Within DFT-PBE, GaAl2PAs2 (space group P3m1) (+1.5% uniaxial strain along [0001]) (remark: doubtful) is found to have an average ε_∞ of 10.37 and a mean long-wavelength refractive index of 3.220.
silver scandium oxide (AgScO2) (space group P3m1) was studied in DFT-PBE, where its CBM effective mass equals 0.47 m_e.
hafnium zirconium nitride (HfZr2N3) (space group Cmcm) (-1% biaxial strain in the (001) plane) was studied in DFT-PBEsol, where its DOS within ~0.4 eV of E_F equals 0.302 states/eV per atom, its strain energy equals 5.096 meV atom⁻¹ and its average in-plane stress (tensile positive) equals -7.012 GPa.
Within LDA+SOC, Sb3Ga3N4As2 (space group P3m1) is found to have a DOS within ~0.4 eV of E_F of 0.303 states/eV per atom.
CdCaGeP2 (space group P63mc) (+2% uniaxial strain along [11-20]) was studied in DFT-PBEsol, where its cell parameter a equals 3.941 Å, its c-axis length equals 16.62 Å, its crystal density equals 4.197 g/cm³, its average nearest-neighbor distance equals 2.566 Å, its minimum distance from Cd to its nearest neighbors equals 2.510 Å and its d_max from Cd to its first coordination shell equals 2.648 Å.
Within DFT-PBE, Fe (space group I4/mmm) (+1% biaxial strain in the (001) plane) is found to have an atomic volume of 10.9 Å³/atom. Experimentally, unstrained Fe (Im-3m) has a volume of 11.77 Å³/atom (300 K, diffraction).
hafnium carbide (HfC) (space group Fm-3m) (on the lattice of TaC) was studied in LDA (VWN), where its DOS within ~0.2 eV of E_F equals 0.140 states/eV per atom.
Within DFT-PBEsol, a two-dimensional crystal of tin platinum sulfide (SnPtS4) (+3% uniaxial strain along a shortest lattice vector, other dimensions held) is found to have a conduction band minimum below the vacuum level of 4.92 eV.
Within DFT-PBE, tin arsenide (Sn3As4) (space group P-43m) is found to have an atomic volume of 28.9 Å³/atom.
NbSi3C2Ge2 (space group Amm2) was studied in SCAN, where its calculated band gap equals 0.00 eV.
tungsten titanium rhenium sulfide (WTi2ReS8) (space group P-6m2) (+1.6% biaxial strain in the (0001) plane) was studied in DFT (r2SCAN) (remark: doubtful: the average over energy may be far from the value at the Fermi level itself, and can even change the other way), where its DOS within ~0.4 eV of E_F equals 0.310 states/eV per atom and its spin polarization near the Fermi level equals 33.25 %.
Within GLLB-SC, W2S3Se (space group Cm) (at 1 GPa) is found to have a calculated band gap of 1.25 eV.
Within rVV10, BN (space group P-6m2) (remark: without LO-TO splitting) is found to have a highest-frequency Γ mode without LO–TO splitting of 1325 cm-1. As measured, BN (hexagonal layered (h-BN), P63/mmc) has a highest zone-centre phonon of 1365 cm⁻¹ (powder, Raman spectroscopy).
Within DFT-PBE, a two-dimensional crystal of C (+4.8% uniaxial strain in its plane, at right angles to a shortest lattice vector) is found to have a wavenumber of the lowest-lying optical phonon at the Brillouin zone centre (negative if imaginary) of 868.4 cm-1.
Within DFT-PBE, platinum cobalt germanide (Pt4Co2Ge3) (space group Amm2) (-0.5% biaxial strain in the (001) plane) is found to have a magnetic moment per atom of 0.17 μB per atom.
Within PET-OMAD-S (machine-learned potential), Sc4AlN5 (space group C2/m) (-1.5% biaxial strain in the (010) plane) is found to have a strain energy of 7.330 meV atom⁻¹ and an average in-plane stress (tensile positive) of -7.530 GPa.
HfNb2WN4 (space group Pmm2) (+0.5% biaxial strain in the (001) plane) was studied in DFT-PBEsol, where its d_max from Nb to its first coordination shell equals 2.239 Å and its ε_zz (z normal to the (001) plane) equals -0.309 %.
CdMgSSe (space group Pmm2) was studied in PET-OMat-S (machine-learned potential), where its E_form equals -0.98 eV per atom.
Li6O2ClBr (space group P4/mmm) (+1% biaxial strain in the (001) plane) was studied in DFT-PBEsol, where its atomic volume equals 11.9 Å³/atom.
GeSi4 (space group R-3m) was studied in DFT-PBE, where its calculated minimum direct band gap equals 0.993 eV.
magnesium nickel titanium oxide (MgNiTi2O6) (space group R3) (+2% biaxial strain in the (0001) plane, other dimensions held) was studied in SevenNet-l3i5+D3(BJ) (machine-learned potential), where its strain energy equals 11.34 meV atom⁻¹ and its average in-plane stress (tensile positive) equals 8.588 GPa.
2H delafossite InAgO2 (-3% biaxial strain in the (0001) plane) was studied in GW (G0W0 from PBE), where its calculated minimum direct band gap equals 1.931 eV. In experiments on unstrained InAgO2 (3-layer polytype, R-3m), the smallest direct gap is 3.0 eV (powder, diffuse reflectance).
intermetallic Fe2Co3PtNi2 (space group Pmmm) (-1% biaxial strain in the (001) plane) was studied in DFT-PBEsol, where its atomic volume equals 11.2 Å³/atom.
tetragonal BaTiO3 (space group P4mm) (at 4 GPa) was studied in PET-MAD-S 1.6 (machine-learned potential), where its atomic volume equals 12.5 Å³/atom. In experiments on BaTiO3 (P4mm) at ambient pressure, the volume is 12.86 Å³/atom (diffraction).